Nb2PS10 (P21212): theory against experiment

Volume: calculated: r²SCAN+D4 25.25 Å³/atom; r²SCAN+rVV10 24.88 Å³/atom | measured: 24.67 Å³/atom (293 K, diffraction)